Within PBEsol, CsK2Rb2F5 (C2/m) (remark: without LO-TO splitting) is found to have a top optical phonon of 243 cm-1.
Within HSE06, BaRhCoP₂ (I4̄m2) is found to have a volume of 18 Å³/atom.
Within r2SCAN, Ti3Mo3Sb2 (R32) is found to have a volume of 17 Å³/atom.
Within r2SCAN, NiGeF₆ (R3̄) is found to have an elastic Debye temperature of 440.8 K.
Within r²SCAN+rVV10, FeInF₆ (R3̄) (remark: not the ground state) is found to have a volume of 13 Å³/atom.
Within WC, V₂Ni₂PtPd (Pmm2) (-1.5% biaxial strain in the (100) plane, other dimensions held) is found to have a density of states within about 0.2 eV of the Fermi level of 0.815 states/eV per atom, an energy relative to the unstrained cell of 10.68 meV/atom and a mean in-plane stress, positive in tension of -9.349 GPa.
LiAlC₂O₆ (R3̄) was studied in PBEsol, where its shear modulus (Hill average) equals 54.65 GPa, its Young's modulus (Hill average) equals 134.7 GPa, its elastic constant C11 equals 258.5 GPa, its elastic constant C12 equals 43.58 GPa and its elastic constant C13 equals 21.19 GPa.
MgAg₂Cu (I4/mmm) (+1.2% biaxial strain in the (110) plane) was studied in PET-OMAD-S (machine-learned potential), where its volume equals 16 Å³/atom.
Within rVV10, ordered SnS₁.₅Te₀.₅ (Pm) is found to have a density of states within about 0.2 eV of the Fermi level of 0.230 states/eV per atom.
YBS₃ (C2/m) (+1.5% biaxial strain in the (001) plane) was studied in vdW-DF2, where its volume equals 20 Å³/atom.
Within r²SCAN+SOC, WVSi₄ (P4/nmm) is found to have a volume of 13 Å³/atom.
Within HSE06, LaLuS₃ (Pnma) is found to have an energy of formation of -2.4 eV/atom.
In the lab, CoC2N2S2 (C2/m) shows an ordered moment of 3.02 μB (for Co, 1.5 K, neutron powder diffraction). CoC2N2S2 (P-1) was studied in HSE06, where its hole mass (harmonic mean over directions) equals 1.349 m_e and its largest spin moment on one atom equals 0.921 μB.
Within r²SCAN+rVV10, Ta2CoAl3 (R-3m) (+0.5% uniaxial strain along [11-20]) is found to have a density of states within about 0.2 eV of the Fermi level of 0.743 states/eV per atom, an energy relative to the unstrained cell of 0.335 meV/atom and a uniaxial stress, positive in tension of 1.469 GPa.
Ca₂Sn₃O₈ (C2/m) was studied in mBEEF, where its volume equals 14 Å³/atom.
Cu₄Si (I4/m) was studied in r2SCAN, where its volume equals 12 Å³/atom.
Within HSE12s+SOC, In₃Al₂As₃Sb₂ (R3m) (-1.5% biaxial strain in the (10-10) plane) (remark: doubtful: so small a gap may close between the k-points) is found to have a computed band gap of 0.1 eV.
In₄N₂PAs (Pm) (+4.5% shear strain between [010] and [001]) was studied in PBEsol (remark: without LO-TO splitting), where its top optical phonon equals 491 cm-1.
In the lab, unstrained RbScO2 (P63/mmc) shows a volume of 14.63 Å³/atom (diffraction). Within PBEsol, RbScO₂ (P6₃/mmc) (+1% uniaxial strain along [1-100]) is found to have a volume of 14 Å³/atom.
ZrCuIn (P63mc) was studied in PBEsol, where its bulk modulus equals 114 GPa.
SnSi2Ge3 (Imm2) was studied in r²SCAN+rVV10, where its hole mass (harmonic mean over directions) equals 0.118 m_e.
HfTi₂ (P6/mmm) was studied in LDA, where its resistivity times mean free path, ρλ (in the basal plane) equals 11.12 10⁻¹⁶ Ω m² and its resistivity times mean free path, ρλ (along c) equals 16.09 10⁻¹⁶ Ω m².
RbKAuAs (P2₁/m) was studied in HSE06, where its elastic Debye temperature equals 137.7 K.
Cs₂VOF₅ (I4mm) was studied in PBEsol, where its bulk modulus equals 17 GPa.